First-principles data

Q: What does SG4 give for ordered Sc3AsSe0.5S0.5 [Pm]?
A: The mean atomic volume is 20.4 Å³/atom.

Q: What does r2SCAN+D3(BJ)-ATM give for RbCaCO3F [P-6m2]?
A: The mean atomic volume is 14.8 Å³/atom.
In the lab, RbCaCO3F (P-62m) shows a volume of 15.51 Å³/atom (293 K, diffraction).